Calculated properties

DFT-PBEsol predicts that yttrium tantalate (YTaO4) [P-4m2] has a volume of 11.2 Å³ per atom. Measurements on YTaO4 (P2/c) find a volume of 12.21 Å³/atom (diffraction).
DFT-PBEsol predicts that GeSiN2O [Cc] has a volume of 12.9 Å³ per atom.
CHGNet 0.3.0 (machine-learned potential) gives ordered ZnS0.5Se0.5 [P-4m2] (-1% biaxial strain in the (001) plane) a volume of 21.6 Å³ per atom.
DFT-PBE gives murashkoite (iron monophosphide) (-0.5% biaxial strain in the (001) plane) a volume of 11.3 Å³ per atom. When unstrained FeP (Pnma) is measured, the volume is 11.80 Å³/atom (diffraction).